Simulation summary

r2SCAN meta-GGA run on tetragonal Ti2Cu intermetallic (I4/mmm), (001) facet, 15.9 Å thick film finished: work function = 3.97 eV
DFT (PBEsol) run on orthorhombic ordered GaP0.5As0.5 (Pmn21) finished: calculated band gap = 1.04 eV; vs measured: GaP0.5As0.5 (alloy, F-43m): band gap = 2.0 eV (300 K)
r2SCAN meta-GGA run on monoclinic ordered K0.2Na0.8Cl (C2/m), lithium-on-sodium substitution (site 1 of 2), sublattice concentration 1/12 finished: substitution energy = 0.20 eV
DFT (PBEsol) run on tetragonal zircon bismuth vanadate, (110) facet, 10.3 Å thick film finished: mean distance to the nearest neighbour = 1.807 Å, distance between the film's outermost nuclei = 9.657 Å, shortest distance between two atoms = 1.666 Å
rev-vdW-DF2 run on MoPt2-type VPt2 (Immm), (001) surface, 12.6 Å film finished: density of states within about 0.2 eV of the Fermi level = 1.149 states/eV per atom
WC run on trigonal WVN2 (tungsten vanadium nitride) (P-3m1), (10-10) facet, 9.7 Å thick film (remark: doubtful: it includes the strain energy of another functional's geometry) finished: surface energy = 2.51 J/m2
DFT (PBE) run on wurtzite indium antimonide, (10-10) facet, 4.0 Å thick film finished: ionization energy = 4.83 eV; vs measured: InSb (F-43m): ionisation energy = 4.77 eV (photothreshold)
HSE06@PBE run on WSSe (R3m), sheet, 3 layers (remark: doubtful) finished: electron affinity = 4.82 eV
DFT (PBEsol) run on tetragonal ordered Hf0.5Ti0.5N (P4/mmm) finished: volume = 10.5 Å³/atom
DFT-LDA run on tetragonal La6PbSn intermetallic (P4/mmm) finished: density of states within about 0.4 eV of the Fermi level = 1.278 states/eV per atom
DFT (PBEsol) run on hexagonal NaSnN (sodium tin nitride) (P63mc) finished: volume = 17.3 Å³/atom; vs measured: volume = 17.44 Å³/atom (220 K, diffraction)
vdW-DF-cx run on hexagonal CdZn2Se3 (cadmium zinc selenide) (P63mc), neutral zinc vacancy (site 1 of 2), 48-atom supercell, referenced to the pure elements (remark: doubtful: it includes the strain energy of another functional's geometry) finished: defect formation energy = 2.88 eV